DFT results

Ag$_{3}$CuI$_{4}$ (silver copper iodide) (P$\bar{4}$3m), +2.4% (110) biaxial strain | PBE | electron effective mass m* 0.17 mₑ
SnGe$_{2}$Sb$_{2}$Te$_{6}$ (R3m) | r2SCAN (remark: doubtful: it includes the strain energy of another functional's geometry) | formation enthalpy -0.09 eV/atom
W$_{2}$ReO$_{9}$ (tungsten rhenium oxide) (P$\bar{3}$m1), +2.4% (0001) biaxial strain | PET-MAD-S 1.6 (machine-learned potential) | average volume per atom 13.8 Å3/atom
CaPb$_{2}$Zr$_{3}$O$_{9}$ (calcium lead zirconium oxide) (Amm2), -2% [010] uniaxial strain | PBEsol | strain-induced change in total energy 3.281 meV/atom | axial stress under uniaxial loading (tensile positive) -3.596 GPa
BaSnZr$_{2}$O$_{6}$ (barium tin zirconium oxide) (Pmm2) | PBE | lattice constant a 4.199 angstrom | cell parameter along the b axis 8.401 angstrom | unit-cell parameter c 4.278 angstrom | crystal density 5.882 g/cm3 | average nearest-neighbor distance 2.169 angstrom | shortest Sn–neighbor distance in the first coordination shell 2.377 angstrom
AlBN$_{2}$ (P$\bar{6}$m2), P = 4.5 GPa | GW (G0W0@PBE) | computed band-gap energy 3.03 eV
GaAlPSb (R3m) | PBE (remark: without LO-TO splitting) | highest optical phonon frequency at Γ 362 cm-1
tetragonal ZrO$_{2}$ | PBE | average volume per atom 11.5 Å3/atom; vs experiment: volume = 11.13 Å³/atom (diffraction)